{"formula": "hexagonal SrAuAs", "sg": "#187", "xc": "DFT-LDA", "volume [Å³ per atom]": 23.5}
{"formula": "triclinic Na3BrI2", "sg": "#1", "case": "Cm order with 56% unlike pairs", "xc": "HSE06 hybrid DFT", "remark": "doubtful: it includes the strain energy of another functional's geometry", "energy relative to the Imm2 order [meV/atom]": 0.014}
{"formula": "PuRu2Si2", "sg": "Fmmm", "case": "+3.6% biaxial strain in the (001) plane", "xc": "PET-OMat-S (machine-learned potential)", "remark": "not the ground state", "energy relative to the unstrained cell [meV/atom]": 35.16, "mean in-plane stress, positive in tension [GPa]": 9.468}
{"formula": "tetragonal In2GaTe2S", "sg": "#99", "case": "at 4 GPa", "xc": "r²SCAN+D3(BJ)", "calculated band gap [eV]": 0.00}
{"formula": "rhombohedral Nb3Ru2Mo2", "sg": "#166", "xc": "r2SCAN meta-GGA", "lattice constant a [Å]": 4.449, "lattice constant c [Å]": 19.49, "density [g/cm³]": 10.03, "mean distance to the nearest neighbour [Å]": 2.721}
{"formula": "monoclinic Sb2O5", "sg": "#15", "xc": "r2SCAN meta-GGA", "volume [Å³ per atom]": 11.5, "observed": "volume 11.37 Å³/atom (diffraction)"}
{"formula": "Sr2AsF", "sg": "R-3m", "xc": "GLLB-SC", "mean electron mass [electron masses]": 0.37}
{"formula": "orthorhombic Li2MgBr4", "sg": "#65", "xc": "GGA-PBEsol", "energy of formation [eV per atom]": -1.67}
{"formula": "CsCl-type FeSi", "case": "-0.5% uniaxial strain along [001]", "xc": "MS2", "volume [Å³ per atom]": 10.3}
{"formula": "orthorhombic Ta2Mo5Co", "sg": "#47", "xc": "HISS", "density of states within about 0.2 eV of the Fermi level [states/eV per atom]": 0.358, "spin polarisation near the Fermi level [%]": 2.32, "largest spin moment on one atom [μB]": 1.889}
{"formula": "trigonal In2TiF6", "sg": "#164", "case": "+2.4% uniaxial strain along [1-100]", "xc": "GGA-PBEsol", "energy relative to the unstrained cell [meV/atom]": -0.247, "uniaxial stress, positive in tension [GPa]": -0.115}
{"formula": "hexagonal Pd2BiTe", "sg": "#187", "xc": "WC", "density of states within about 0.2 eV of the Fermi level [states/eV per atom]": 0.517, "mean Fermi velocity [10⁵ m/s]": 5.895}
{"formula": "tetragonal SrCrO2", "sg": "#123", "case": "-1% biaxial strain in the (100) plane", "xc": "vdW-DF2", "largest spin moment on one atom [μB]": 3.091}
{"formula": "monoclinic NbSn2PtS8", "sg": "#10", "xc": "PBEsol+DMFT", "largest lasting moment of a d shell in the paramagnet [μB]": 0.389, "largest instantaneous moment of a d shell [μB]": 1.685, "mass enhancement of the quasiparticles": 1.259}
{"formula": "Na2HfF6", "sg": "P-31m", "xc": "GGA-PBEsol", "remark": "doubtful", "energy of formation [eV per atom]": -3.42}
{"formula": "PbSnSe2", "sg": "Amm2", "case": "+1% uniaxial strain along [010]", "xc": "DFT-LDA", "calculated band gap [eV]": 0.39}
{"formula": "cubic VCrMnGe", "sg": "#216", "xc": "PET-OMat-S (machine-learned potential)", "lowest optical phonon at the zone centre (negative if imaginary) [cm⁻¹]": 210.6}
{"formula": "HfCr4Zn3", "sg": "P4/mmm", "case": "on the lattice of HfCr4Al3", "xc": "r2SCAN meta-GGA", "net moment [μB per atom]": 1.60}
{"formula": "rhombohedral Mg5HgSSe5", "sg": "#146", "xc": "r2SCAN meta-GGA", "energy of formation [eV per atom]": -1.29}
{"formula": "Ga2Al2NP3", "sg": "Cm", "case": "-1% biaxial strain in the (100) plane", "xc": "TPSS", "calculated band gap [eV]": 0.29}
{"formula": "triclinic C4H5NO4S", "sg": "#2", "case": "+2% biaxial strain in the (100) plane", "xc": "r²SCAN+D3(BJ)", "remark": "doubtful", "hole mass (harmonic mean over directions) [m_e]": 7.172}
{"formula": "cubic TiNbZn4", "sg": "#216", "xc": "PET-MAD-S 1.6 (machine-learned potential)", "lowest optical phonon at the zone centre (negative if imaginary) [cm⁻¹]": 95.78}
{"formula": "orthorhombic LuAl2GaN4", "sg": "#65", "xc": "mTASK", "calculated band gap [eV]": 3.38}
{"formula": "rhombohedral GeBi2Se4", "sg": "#166", "case": "-1.6% biaxial strain in the (0001) plane", "xc": "GGA-PBEsol", "volume [Å³ per atom]": 24.3}